Computed values

Calculations on CdGeIn₄O₈ (No. 160) with GGA-PBEsol yield a volume of 13.8 Å³/atom. Calculations on BaCdIn₃ (No. 107) with HSE06 yield a volume of 29.6 Å³/atom. With r²SCAN, we obtain for Ti2CuAl5 (Cmmm) a volume of 14.9 Å³/atom. With HSE06, we obtain for Cu₇Ga (No. 225) a volume of 12.3 Å³/atom. With MACE-MPA-0 (machine-learned potential), we obtain for Ti₃Se (No. 63) a volume of 16.4 Å³/atom. In experiments on unstrained CoPt3 (Pm-3m), the volume is 14.06 Å³/atom (diffraction). With MEAM (force field), we obtain for L12 CoPt₃ (-3% biaxial strain in the (001) plane) a volume of 14.0 Å³/atom. Calculations on MgBe₃O₄ (No. 186) with GGA-PBEsol yield a volume of 8.0 Å³/atom. Calculations on SrSbO₂Cl (No. 63) with r²SCAN yield a volume of 18.8 Å³/atom. Calculations on Cd₃Sn₃BiAs₂Sb₃ (No. 8) with rev-vdW-DF2 yield a volume of 34.6 Å³/atom. Calculations on YPt (No. 63) with SevenNet-l3i5 (machine-learned potential) yield a volume of 22.5 Å³/atom. With LDA+SOC, we obtain for Fr₂KH₃ (No. 139) a volume of 26.6 Å³/atom. With r²SCAN, we obtain for BeHgGe₂As₄ (No. 121) a volume of 22.3 Å³/atom. With r²SCAN, we obtain for NaLi₂SbBr₆ (No. 148) a volume of 28.7 Å³/atom. Calculations on Sc4In3N7 (R3m) with r2SCAN+rVV10 yield a volume of 11.8 Å³/atom. When ScPO4 (I41/amd) is measured, the volume is 10.50 Å³/atom (diffraction). With r²SCAN, we obtain for pretulite (ScPO₄) a volume of 10.5 Å³/atom. With r²SCAN, we obtain for anti-ThCr2Si2-type La₂BiO₂ a volume of 23.6 Å³/atom. Calculations on TaIrRhZn (No. 119) with r²SCAN yield a volume of 14.7 Å³/atom. With r²SCAN, we obtain for Ir5Pt (Cmmm) a volume of 14.4 Å³/atom. With r2SCAN+rVV10, we obtain for Mn₂CoAl (No. 216) (+1.5% biaxial strain in the (110) plane) (remark: doubtful: the run may have ended in a false, metastable or unconverged electronic or spin state) a volume of 13.0 Å³/atom. With GGA-PBEsol, we obtain for MgLa₂SnO₆ (No. 148) a volume of 12.8 Å³/atom. When NbC (Fm-3m) is measured, the volume is 11.16 Å³/atom (diffraction). With r²SCAN, we obtain for rocksalt NbC (No. 225) a volume of 11.2 Å³/atom. Calculations on Co₂HfSi₂ (No. 139) (-1.5% biaxial strain in the (100) plane) with PET-MAD-S 1.6 (machine-learned potential) yield a volume of 12.8 Å³/atom. Calculations on Sb₂S₂Se (No. 166) (at 1.5 GPa) with CHGNet 0.3.0+D3(BJ) (machine-learned potential) (remark: doubtful: it relaxed to a cell whose proportions differ from the given one's by over 8%) yield a volume of 22.7 Å³/atom. With r²SCAN, we obtain for Na₂MgSiSe₄ (No. 121) a volume of 23.4 Å³/atom.